Computed values

PBEsol run on hexagonal Mn₅Si₃ (P6₃/mcm) finished: atomic volume = 11.0 Å³/atom; vs expt.: volume 12.44 Å³/atom (diffraction)
vdW-DF2 run on B1 BaSe finished: atomic volume = 39.1 Å³/atom; vs expt.: volume 35.94 Å³/atom (diffraction)
SCAN run on monoclinic CrPbO₄ (P2₁/c) finished: atomic volume = 14.6 Å³/atom; vs expt.: volume 14.67 Å³/atom (diffraction)
HSE06+D3 run on rhombohedral TiCoO₃ (R3̄) (remark: D3 may have made this false) finished: atomic volume = 10.0 Å³/atom; vs expt.: volume 10.31 Å³/atom (diffraction)
BEEF-vdW run on monoclinic In₂Li₂SiSe₆ (Cc) finished: atomic volume = 26.8 Å³/atom; vs expt.: volume 25.07 Å³/atom (296 K, diffraction)
PBE run on tetragonal SrC₂ (I4/mmm) finished: atomic volume = 19.3 Å³/atom; vs expt.: volume 19.09 Å³/atom (diffraction)
PBE run on monoclinic K₂SiO₃ (P2₁/c) (remark: it relaxed far from the starting structure) finished: atomic volume = 17.8 Å³/atom; vs expt.: volume 16.80 Å³/atom (diffraction)
LDA run on ceria (CeO₂) finished: atomic volume = 12.8 Å³/atom; vs expt.: volume 13.20 Å³/atom (diffraction)